Zr2Fe2AsI (R3m), Ge substituting for As, 1 in 4; PBE; unit-cell parameter a: 4.224 angstrom; unit-cell edge length c: 20.90 angstrom; doped-site bond distance d_avg, averaged over the 10 nearest neighbours: 2.782 angstrom; relative change in volume per atom: 0.384 %
TiSiO₄ (#3), gallium substitutional on silicon (site 2 of 2), 1 in every 6 substituted; PBEsol; unit-cell parameter a: 5.837 angstrom; b: 5.354 angstrom; unit-cell edge length c: 9.327 angstrom; doped-site bond distance d_avg, averaged over the 4 nearest neighbours: 1.823 angstrom; relative change in volume per atom: 1.626 %
WMo₂Si₆ (#21); PBEsol; unit-cell parameter a: 4.583 angstrom; b: 7.931 angstrom; unit-cell edge length c: 6.585 angstrom; mass density: 7.551 g/cm3; average nearest-neighbor distance: 2.555 angstrom; closest atom–atom distance: 2.545 angstrom
TaTi₃Si₄ (#47); PBEsol; unit-cell parameter a: 3.566 angstrom; b: 4.302 angstrom; unit-cell edge length c: 7.547 angstrom
In4PAs3 (R3m); PBEsol; unit-cell parameter a: 4.271 angstrom; unit-cell edge length c: 41.81 angstrom
GaAlAsP (#6); PBEsol; unit-cell parameter a: 6.450 angstrom; b: 11.77 angstrom; unit-cell edge length c: 6.785 angstrom
Hg₃ZnS₃Se (#6); r2SCAN; unit-cell parameter a: 6.784 angstrom; b: 4.142 angstrom; unit-cell edge length c: 7.177 angstrom; mass density: 6.937 g/cm3; average nearest-neighbor distance: 2.466 angstrom; Zn–neighbour distance averaged over the 4 closest atoms: 2.412 angstrom
θ-Al2O3 (C2/m); PBE; unit-cell parameter a: 11.93 angstrom; b: 2.941 angstrom; unit-cell edge length c: 5.671 angstrom [measured: a = 11.795, b = 2.91, c = 5.621 Å (powder, diffraction structure refinement, on the paper's own axes)]
Mo₃S₄SeTe (#8), phosphorus substitutional on sulfur (site 1 of 4), 1 in every 20 substituted; r2SCAN+D3(BJ); unit-cell parameter a: 12.87 angstrom; b: 3.264 angstrom; unit-cell edge length c: 9.944 angstrom; doped-site bond distance d_avg, averaged over the 3 nearest neighbours: 2.405 angstrom; relative change in volume per atom: -0.882 %
PtCu (#187); PBE; unit-cell parameter a: 2.731 angstrom; unit-cell edge length c: 4.336 angstrom; mass density: 15.33 g/cm3; average nearest-neighbor distance: 2.681 angstrom; closest atom–atom distance: 2.681 angstrom [measured: PtCu (hongshiite, R-3m): density 15.63 g/cm³]
spinel LiTi2O4 (Fd-3m), B substituting for O, 12.5% B; PBEsol; unit-cell parameter a: 8.461 angstrom; doped-site bond distance d_avg, averaged over the 4 nearest neighbours: 2.146 angstrom; relative change in volume per atom: 3.716 %
Mg₃Au (#194); PBE; unit-cell parameter a: 4.697 angstrom; unit-cell edge length c: 8.584 angstrom; mass density: 5.466 g/cm3; average nearest-neighbor distance: 2.758 angstrom; closest atom–atom distance: 2.712 angstrom [measured: a = 4.64 Å (hP8)]
AgCrS₂ (#160), biaxially strained by -2% in the (0001) plane; PBEsol; unit-cell parameter a: 3.406 angstrom; unit-cell edge length c: 20.32 angstrom [measured: unstrained AgCrS2 (R3m): a = 3.487 Å]
InAl₂P₃ (#156), biaxial ε_∥ = -2.4% in (0001) ∥ {111}_cubic; PBEsol; unit-cell parameter a: 3.866 angstrom; unit-cell edge length c: 9.857 angstrom
Li₂CoTiO₄ (#12); PBE; unit-cell parameter a: 9.898 angstrom; b: 2.942 angstrom; unit-cell edge length c: 5.118 angstrom; mass density: 4.179 g/cm3; average nearest-neighbor distance: 2.027 angstrom; β angle of the conventional unit cell: 100.1 degrees
CaZn₂As₂ (#164), aluminum substitutional on zinc, 1 in every 12 substituted; r2SCAN; unit-cell parameter a: 4.186 angstrom; unit-cell edge length c: 6.925 angstrom; doped-site bond distance d_avg, averaged over the 4 nearest neighbours: 2.489 angstrom; relative change in volume per atom: 0.807 %
Te (#5); PBE; unit-cell parameter a: 7.763 angstrom; b: 4.482 angstrom; unit-cell edge length c: 5.954 angstrom; mass density: 6.136 g/cm3; average nearest-neighbor distance: 2.887 angstrom; Te–neighbour distance averaged over the 2 closest atoms: 2.888 angstrom [measured: Te (A8, hexagonal, P3121): density 6.247 g/cm³ (298 K)]
SrZn₂P₂ (#164), copper substitutional on zinc, 1 in every 12 substituted; r2SCAN; unit-cell parameter a: 4.063 angstrom; unit-cell edge length c: 7.110 angstrom; doped-site bond distance d_avg, averaged over the 4 nearest neighbours: 2.431 angstrom; relative change in volume per atom: -0.876 %
In₂Al₅P₆As (#8); PBEsol; unit-cell parameter a: 6.873 angstrom; b: 3.968 angstrom; unit-cell edge length c: 22.81 angstrom
AuCdSn₂ (#164), lead substitutional on cadmium, 1 in every 9 substituted; PBEsol; unit-cell parameter a: 4.476 angstrom; unit-cell edge length c: 5.721 angstrom; doped-site bond distance d_avg, averaged over the 8 nearest neighbours: 3.128 angstrom; relative change in volume per atom: 1.587 %
Pb₃S₂Se (#164); PBEsol; unit-cell parameter a: 4.215 angstrom; unit-cell edge length c: 10.33 angstrom
Ta₃VO₁₀ (#6), nitrogen substitutional on oxygen (site 2 of 10), doped with 5% nitrogen; r2SCAN; unit-cell parameter a: 3.885 angstrom; b: 3.808 angstrom; unit-cell edge length c: 12.75 angstrom; doped-site bond distance d_avg, averaged over the 3 nearest neighbours: 2.071 angstrom; relative change in volume per atom: 0.445 %
Mo (#229); r2SCAN; unit-cell parameter a: 3.155 angstrom [measured: a = 3.147 Å (bcc, 298 K)]
Sn₂Si₄C₅Ge (#8); r2SCAN; unit-cell parameter a: 17.75 angstrom; b: 3.245 angstrom; unit-cell edge length c: 5.968 angstrom; β angle of the conventional unit cell: 109.3 degrees
O1-CoO2 (P-3m1); PBE+D3(BJ); unit-cell parameter a: 2.815 angstrom; average nearest-neighbor distance: 1.876 angstrom [measured: a = 2.82, c = 4.238 Å (X-ray powder diffraction)]
Pd2GaSb (Pmn21); PBEsol; unit-cell parameter a: 3.735 angstrom; b: 5.990 angstrom; unit-cell edge length c: 6.232 angstrom; mass density: 9.630 g/cm3; average nearest-neighbor distance: 2.571 angstrom; closest atom–atom distance: 2.525 angstrom
V₂HfTa₂C₅ (#71); PBEsol; unit-cell parameter a: 3.083 angstrom; b: 4.381 angstrom; unit-cell edge length c: 15.34 angstrom; mass density: 11.26 g/cm3; average nearest-neighbor distance: 2.129 angstrom; closest atom–atom distance: 2.080 angstrom
HfZrN2Cl2, sheet; PBEsol; unit-cell parameter a: 3.570 angstrom; geometric thickness (center to center of the outermost atoms): 6.169 angstrom
K₃SbTe₄ (#217), arsenic substitutional on tellurium, 1 in every 16 substituted; PBEsol; unit-cell parameter a: 8.363 angstrom; d_avg (doped site to nearest atom): 2.558 angstrom; relative change in volume per atom: -1.352 %
Si₅C (#12), arsenic substitutional on silicon (site 1 of 5), 1 in every 20 substituted; PBE (remark: doubtful); unit-cell parameter a: 18.72 angstrom; b: 3.634 angstrom; relative change in volume per atom: 0.791 %
HfC (#139), biaxially strained by +1% in the (001) plane; PBEsol; unit-cell parameter a: 3.289 angstrom; unit-cell edge length c: 4.594 angstrom
CsCNS (#62); r2SCAN; unit-cell parameter a: 8.055 angstrom; b: 6.307 angstrom; unit-cell edge length c: 8.411 angstrom; mass density: 2.969 g/cm3; average nearest-neighbor distance: 1.792 angstrom; closest atom–atom distance: 1.180 angstrom [measured: a = 7.978, b = 6.332, c = 8.332 Å (diffraction, on the paper's own axes), density 2.98 g/cm³ (orthorhombic)]